Simulation summary

BeZnS2 (P3m1), -1.5% biaxial strain in the (0001) plane
functional: HSE06@PBE
computed Eg: 4.11 eV

2H-MoTe₂ (No. 194), biaxial ε∥ = +1.5%, (0001) plane
functional: rev-vdW-DF2
computed Eg: 0.63 eV
experimental value: unstrained MoTe2 (2H, P63/mmc): band gap 1.0 eV

Nb1 O4 Ru1 (No. 65), uniaxially strained by -0.8% along [100]
functional: HSEsol
max. atomic spin moment ms: 0.717 μ_B

InSc2F9 (Cmmm)
functional: GGA-PBE
volume: 17.4 Å³ per atom

Ge1 Hf1 N8 Si4 (No. 82), uniaxially strained by +1.5% along [001]
functional: revPBE
computed Eg (direct): 2.646 eV

Br2 Cu3 O4 Sr2 (No. 139), uniaxially strained by -0.5% along [001]
functional: SevenNet-l3i5 (machine-learned potential)
volume: 19.0 Å³ per atom
experimental value: unstrained Br2 Cu3 O4 Sr2 (I4/mmm): volume 18.22 Å³/atom (diffraction)

ordered SnS₀.₅Se₁.₅ (No. 164), biaxial ε∥ = +1.5%, (0001) plane
functional: PBE+D3(BJ)
volume: 25.1 Å³ per atom

Fe1 Mn5 Sn2 (No. 38), uniaxially strained by +1% along [010]
functional: GGA-PBEsol
mean density of states in a window of roughly ±0.2 eV centred on EF: 0.803 states/eV per atom
DOS spin polarization near EF: 20.05 %
max. atomic spin moment ms: 1.638 μ_B
E_strained − E_unstrained: 0.824 meV per atom
σ_uniaxial (tensile > 0): 1.989 GPa